First-principles data

Formula	Symmetry	Case	Theory	Atomic volume [A^3/atom]	lab value
C54 TiSi2	Fddd	-1.5% uniaxial strain along [001]	DFT-PBE	14	unstrained TiSi2 (Fddd): volume 14.14 Å³/atom (diffraction)